Simulation summary

Cu2MgSiO4 [C2/m] by HSE06 -> computed minimum direct band gap 3.116 eV, Hill-averaged shear modulus G_H 73.65 GPa, Young's modulus (Voigt–Reuss–Hill average) 191.4 GPa, Poisson's ratio (Voigt–Reuss–Hill average) 0.299, longitudinal acoustic velocity (polycrystalline average) 7.199 km s⁻¹, aggregate shear-wave velocity V_S 3.853 km s⁻¹
monoclinic SrCa₃Sn₂O₈ [#6] by HSE06 -> computed minimum direct band gap 4.505 eV
RbHBrI [Pm] by HSE06 -> computed minimum direct band gap 4.772 eV
wurtzite AlSb by mBJ -> computed minimum direct band gap 1.542 eV; vs observed: AlSb (zincblende, F-43m): smallest direct gap 2.3 eV (295 K, critical point E0, electroreflectance)
rhombohedral ScMg₃AlO₆ [#160] by DD-r2SCANH -> computed minimum direct band gap 7.170 eV
monoclinic ZrS₃ [#11], uniaxial strain ∥ [010]: +1.5% by r2SCAN+D3(BJ) -> computed minimum direct band gap 1.631 eV; vs observed: unstrained ZrS3 (ZrSe3 type, P21/m): smallest direct gap 2.57 eV (single crystal, E perpendicular to b, optical absorption)
antiperovskite Ca3SnO [Pm-3m] by r²SCAN -> computed minimum direct band gap 0.150 eV
orthorhombic Cs₂AuAs [#63], (001) biaxial strain, ε = +0.75% by PBEsol -> computed minimum direct band gap 0.870 eV
orthorhombic Be₂Hg₂STe₃ [#25], (001) biaxial strain, ε = -2% by GW (G₀W₀@PBE) -> computed minimum direct band gap 0.565 eV
tetragonal NaCuC₂ [#123] by B3PW91 -> computed minimum direct band gap 2.726 eV
Rb5NaSOTe [P4mm] by HSE06 -> computed minimum direct band gap 2.115 eV
beta-MoSi₂, +2.4% equibiaxial strain in (101̄0), other strain components zero by r²SCAN -> computed minimum direct band gap 0.679 eV
trigonal Al₂AsSb [#156], 1.5 GPa by HSE06 -> computed minimum direct band gap 1.043 eV
monoclinic ZrS₂Br₂ [#12], (001) biaxial strain, ε = -1% by PBE0-1/3 -> computed minimum direct band gap 3.726 eV
tetragonal BeZnTe₂ [#115] by LDA+U -> computed minimum direct band gap 1.979 eV
cristobalite-type GaPO₄ [#20] by PBE0 -> computed minimum direct band gap 7.383 eV; vs observed: GaPO4 (P3121): band gap 7.1 eV
trigonal In₄P₃As [#156], uniaxial strain ∥ [0001]: +1.6% by r2SCAN+D3(BJ) -> computed minimum direct band gap 0.601 eV
trigonal NaLiZnSe₂ [#156] by HSE06 -> computed minimum direct band gap 2.244 eV
Na4RaP2 [R-3m], -1% uniaxial strain along [1-100] by LDA -> computed minimum direct band gap 0.575 eV
monoclinic CuCdAlS₃ [#8], (001) biaxial strain, ε = +1% by PBEsol+U -> computed minimum direct band gap 1.242 eV
trigonal Cd₇HgSe₈ [#156], using the Cd₇HgS₈ cell parameters by HSE06 -> computed minimum direct band gap 1.391 eV
YMoN3 [Ama2], +1.5% biaxial strain in the (010) plane by MN15 -> computed minimum direct band gap 3.928 eV
rhombohedral ScInGa₂N₄ [#166], (0001) biaxial strain, ε = -2.4% by HSE06 -> computed minimum direct band gap 3.180 eV
tetragonal Ca₄AsSeSCl [#119], +1% strain along the [100] axis, no transverse cell relaxation by HSE06 -> computed minimum direct band gap 2.287 eV
stannite-type Cu₂HgGeS₄, +1% equibiaxial strain in (110), other strain components zero by PBE0 -> computed minimum direct band gap 1.719 eV; vs observed: unstrained Cu2HgGeS4 (high-temperature orthorhombic, Pmn21): band gap 1.6 eV
w-BN [#186] by HSE06 -> computed minimum direct band gap 9.932 eV; vs observed: BN (hexagonal layered, P63/mmc): smallest direct gap 6.36 eV (film, 300 K, photocurrent excitation spectroscopy)
tetragonal BeZnPb₂N₄ [#82] by M06-SX -> computed minimum direct band gap 0.647 eV
trigonal GaAlN₂ [#156], 12 GPa by GW (G₀W₀@PBE) -> computed minimum direct band gap 4.786 eV
tetragonal AgPbSeF [#129] by LDA -> computed minimum direct band gap 1.385 eV
ThCr2Si2-type BaZn₂As₂ by HISS -> computed minimum direct band gap 1.016 eV
orthorhombic MgSiO₃ [#72] by PBEsol -> computed minimum direct band gap 4.733 eV; vs observed: MgSiO3 (enstatite, Pbca): band gap 8.8 eV (300 K, normal-incidence specular reflectance)
hexagonal Al₂O₃ [#194], 8 GPa by HLE16 -> computed minimum direct band gap 5.977 eV; vs observed: Al2O3 (α (sapphire), R-3c) at ambient pressure: band gap 8.8 eV